Calculated properties

[DFT-LDA] SrNiS3 (P63/mmc): D(E) averaged from about 0.4 eV below to about 0.4 eV above EF = 0.556 states/eV per atom
[MACE-MPA-0 (machine-learned potential)] Ni3Sn2Sb (Cmcm): B0 = 106 GPa
[DFT (PBEsol)] Hf5In3, thin film exposing the (110) face, t_film ≈ 11 Å, surface ∥ parent {100}_cubic: computed band-gap energy = 0.00 eV
[HSE06 hybrid DFT] BaSrFe2Rh2P4 (C222): longitudinal sound velocity vl (polycrystalline) = 5.412 km/s, transverse wave speed cT in a polycrystalline solid = 3.143 km/s, ΘD (elastic) = 396.4 K
[r2SCAN meta-GGA] Rh2CoAl (110) surface (Fm-3m), 6.3 Å thin film: D(E) averaged from about 0.2 eV below to about 0.2 eV above EF = 0.474 states/eV per atom, spin polarisation in the vicinity of the Fermi level = -49.94 %, maximum local spin moment = 2.441 Bohr magnetons
[WC] Rb3AuI2 (I4/mmm), (100) surface, 5.1 Å film (remark: doubtful: it includes the strain energy of another functional's geometry): specific surface energy = 0.17 J m-2
[DFT (PBEsol)] HfZrCTe (P-3m1), neutral Hf-on-Zr antisite, 32-atom cell, from the pure elements: ΔEf = 0.19 eV
[DFT (PBEsol)] Au6Cu3Ga2 (100) surface (P-1), 9.1 Å thin film: avg. NN distance rNN = 2.556 angstrom, slab thickness between the outermost nuclei = 7.432 angstrom, minimum distance between any two atoms = 2.465 angstrom
[N12] Ta4Ag7PdCu4 (I4mm): D(E) averaged from about 0.4 eV below to about 0.4 eV above EF = 0.522 states/eV per atom
[rev-vdW-DF2] copper (R-3m): mean atomic volume = 11.9 A^3/atom; vs experiment: Cu (Fm-3m): volume = 11.81 Å³/atom (diffraction)
[DFT (PBEsol)] Cs2CuMnI5Cl (Fmm2): formation energy = -1.03 eV per atom
[DFT (PBEsol)] Au3Al2 (100) surface (Pnma), 6.0 Å thin film: specific surface energy = 1.18 J m-2